Computed values

ferroelectric LiNbO3 / DFT-r2SCAN / volume 10.6 Å³ per atom [lab value: volume = 10.61 Å³/atom (293 K, diffraction)]
monoclinic LaTaO3(TeO3) (space group P2_1/m) / DFT-PBE / net moment 0.00 μB per atom
K2NiF4-type Rb2MgF4 (space group I4/mmm) / an optimally tuned hybrid (PBE-based) / tuned share of exact exchange at short range 44.8 % / spread of the Wannier function that it's tuned on 0.84 Å²
12R-Ba4CeMn3O12 / DFT-PBE / calculated least direct gap 1.66 eV
orthorhombic V5Re2B8 (space group Immm) / DFT-PBE / bulk modulus 301 GPa
Li2MnTeSe (space group I212121) / a study of an altermagnet's splitting in HSE06 (with r²SCAN's k-mesh correction) (remark: from a coarse k-mesh) / mean altermagnetic splitting in HSE06 0.084 eV
orthorhombic ZnAl2Te4 (space group C222_1) / DFT-r2SCAN / net moment 0.00 μB per atom
monoclinic Y2MnTiO6 (space group P2_1/c) / r²SCAN+U / lesser of the donor's d share of the valence edge and the acceptor's d share of the conduction edge 52 %
cubic SiS2 (space group Pa-3) / DFT-HSE06 / calculated band gap 0.00 eV
triclinic Br2O3 (space group P1), compare: elements / DFT-PBE / band gap in PBE 1.82 eV
cubic LiAgBe4 (space group F-43m) / DFT-r2SCAN / volume 10.1 Å³ per atom
α-AgF2 (space group Pbca) / DFT-HSE06 / calculated least direct gap 2.66 eV [lab value: band gap = 2.2 eV (alpha-AgF2, ceramic, spectroscopic ellipsometry)]
Cs4TeBrCl (space group I4mm) / r²SCAN+rVV10 / energy of formation -1.76 eV per atom
cubic PdBi (space group Pm-3m) / DFT-r2SCAN / volume 21.1 Å³ per atom [lab value: PdBi (P63/mmc): volume = 22.04 Å³/atom (diffraction)]
triclinic InHf2NbO8 (space group P1) / DFT-r2SCAN / energy of formation -3.11 eV per atom
CsCr2F6 (space group Imma) / DFT-HSE06 / calculated least direct gap 1.85 eV / density 3.95 g/cm³